| Formula | Space group | System | Functional | Remark | Net magnetic moment [μB/atom] | experiment |
|---|---|---|---|---|---|---|
| spinel cobalt ferrite | Fd-3m | under 3 GPa pressure | r2SCAN | doubtful: two programs disagree under PBEsol | 1.86 | CoFe2O4 (spinel, Fd-3m) at ambient pressure: saturation moment per atom 0.529 μB |
| orthorhombic SrCuO₂ | - | uniaxial strain ε = +1% along [010] | PBEsol | - | 0.04 | - |
| VPt₃Se₄Te₄ | P3m1 | moments aligned ferromagnetically | r²SCAN+D3(BJ) | - | 0.13 | - |
| TiAl3-type VPt₃ | - | uniaxial strain ε = -3% along [001] | TM | - | 0.13 | unstrained VPt3 (I4/mmm): saturation moment per atom 0.025 μB (4.2 K, high-field magnetization to 150 kOe) |
| Sc₂RuAlO₆ | R-3 | - | r2SCAN | - | 0.10 | - |
| CrAsS₄ | C2/m | relaxed from C2 | rVV10 | - | 0.49 | - |
| Cr4Al11 | P-1 | +1.2% uniaxial strain along [100] | r2SCAN | - | 0.33 | - |
| Cu₂Co₂In₃Sn | Pmm2 | - | r2SCAN | - | 0.34 | - |
| Cr₄ZnGa | P4/nmm | - | PBEsol | not the ground state; doubtful | 0.01 | - |
| CuCoSe₂ | P-4m2 | - | r²SCAN+rVV10 | not the ground state | 0.73 | - |
| Fe₃CoSi₄ | R3 | - | HSE06 | - | 0.60 | - |
| Ti₂ZrMoSe₈ | C2/m | biaxially strained by +3% in the (100) plane | r2SCAN | - | 0.18 | - |
| HfFe₄Al₈ | I4/mmm | under 5 GPa pressure | r2SCAN | - | 0.45 | - |
| Rh₃Co₄Ru | Cm | - | HSEsol | - | 1.56 | - |
| CuIrBr₆ | C2/m | - | optPBE-vdW | - | 0.06 | - |
| MnCo₇ | P-6m2 | - | BLYP | doubtful | 0.75 | - |
| MnCuCo₄Sn₂ | P4/mmm | biaxially strained by -0.75% in the (001) plane | HSE06 | doubtful: the cell isn't fully relaxed | 1.34 | - |
| Mn₂Ga₂S₅ | P-3m1 | moments aligned ferromagnetically | r²SCAN+rVV10 | - | 1.11 | - |
| BaCr₂O₅ | Pmmn | uniaxial strain ε = +4.5% along [001] | HSE06 | - | 0.00 | - |
| CaCe₃Se₄ | Cmmm | - | r2SCAN | - | 0.51 | - |
| Fe₃CoPtNi | P4mm | - | WC | - | 1.80 | - |
| SrRuTeO6 | P312 | -2.25% biaxial strain in the (0001) plane, other dimensions held | PBEsol | - | 0.22 | - |
| VSn₃S₂Se₆ | P2/m | - | rev-vdW-DF2 | - | 0.08 | - |
| CrGa | Pm-3m | - | HSEsol | - | 0.00 | - |